DFT results

Calculations on Hf3Zr3C2N2 (R3) (2 + 2 superlattice) with MACE-MPA-0 (machine-learned potential) yield an isotropic shear modulus μ (Hill approximation) of 97.31 GPa and a polycrystalline Young's modulus (Hill) of 251.4 GPa. Measurements on SiSe2 (phase not stated) find a formation enthalpy of -177.6 kJ/mol (single crystal, 298.15 K, fluorine combustion calorimetry). With PET-OMat-S (machine-learned potential), we obtain for SiSe2 (I-42d) a formation energy per atom of -0.42 eV/atom. With GGA-PBEsol, we obtain for GaBP$_2$ (P3m1) (remark: doubtful: the gap is so narrow that the bands may be inverted) a hole effective mass (harmonic mean over directions) of 0.324 m_e. With r²SCAN, we obtain for ZrHfCN (C2/m) ((1+1) SL) a mean Hf–neighbor distance (6 nearest neighbors) of 2.295 Å and a mean Zr–neighbor distance (6 nearest neighbors) of 2.323 Å. With revPBE+D3(BJ), we obtain for Ga$_2$PSb (Cm) a formation energy per atom of -0.17 eV/atom. With GFN1-xTB (tight binding), we obtain for WNbSe$_2$S$_2$ (P3m1) ((2+2) SL) a V/N of 17.6 A^3/atom. In the lab, AgAlTe2 (I-42d) shows a volume of 29.31 Å³/atom (diffraction). With LDA, we obtain for silver aluminum telluride (P3m1) a V/N of 29.7 A^3/atom. Calculations on cubic antiperovskite PdCu$_3$N with BLYP yield a formation energy per atom of 0.03 eV/atom. Calculations on a sheet of tin disulfide (2L, parallel, top-layer S over bottom-layer Sn) with HSEsol yield a valence band maximum below the vacuum level of 7.35 eV. Calculations on Zn$_2$Cd$_4$PtPd (Pmm2) ((1+1) SL) with r²SCAN yield a formation energy per atom of -0.22 eV/atom. With GGA-PBE, we obtain for a sheet of NbS2 (two layers, turned 180°, S over Nb) a DOS within ~0.2 eV of E$_F$ of 0.582 states/eV per atom. Calculations on Al$_8$SrBa (P4/mmm) ((1+1) SL) with r²SCAN+rVV10 yield a DOS within ~0.4 eV of E$_F$ of 0.235 states/eV per atom. Experimentally, PtCs2C2 (P-3m1) has a = 5.63, c = 5.229 Å (diffraction). With r²SCAN, we obtain for PtCs$_2$C$_2$ (P$\bar{3}$m1) a unit-cell parameter a of 5.703 Å, a length of lattice vector c of 5.213 Å, a crystallographic density D$_x$ of 5.485 g cm⁻³, a ⟨d$_{NN}$⟩ of 2.236 Å and a mean Cs–neighbor distance (9 nearest neighbors) of 3.560 Å. With GGA-PBEsol, we obtain for Cr$_2$ZrHfC$_2$N$_2$ (P3m1) ((2+2) SL) a V/N of 10.6 A^3/atom. With r²SCAN, we obtain for KGeSb (P6$_3$mc) a formation energy per atom of -0.33 eV/atom. With GGA-PBEsol, we obtain for PdTi$_2$ZrSi$_4$ (Pm) a V/N of 15.2 A^3/atom. Calculations on BiNaTeSe (P3m1) ((4+4) SL) with PET-MAD-S 1.6+D3(BJ) (machine-learned potential) yield a V/N of 36.6 A^3/atom. With PBE+D3, we obtain for GaAlP$_2$ (P$\bar{4}$m2) ((3+3) SL) a CBM effective mass of 0.35 m_e. Calculations on GaSrSi (Pmma) ((1+1) SL) with r²SCAN yield a DOS within ~0.4 eV of E$_F$ of 0.405 states/eV per atom. Calculations on a sheet of SiSSe with HSE06@PBE yield a calculated lowest direct bandgap of 2.219 eV. In experiments on AlBO3 (R-3c), the volume is 7.91 Å³/atom (diffraction). Calculations on calcite-type AlBO3 (R-3c) with MACE-MPA-0 (machine-learned potential) yield a V/N of 8.2 A^3/atom. With LDA, we obtain for WTaCN (P3m1) ((3+3) SL) a calculated electronic band gap of 0.00 eV. Experimentally, SnCsClBr2 (alloy, Pm-3m) has a band gap of 2.1 eV (diffuse reflectance). With r²SCAN, we obtain for SnCsClBr$_2$ (P4/mmm) a calculated electronic band gap of 0.67 eV. Calculations on GaAlPAs (P$\bar{4}$m2) ((4+4) SL) with LDA yield a hole effective mass (harmonic mean over directions) of 0.236 m_e.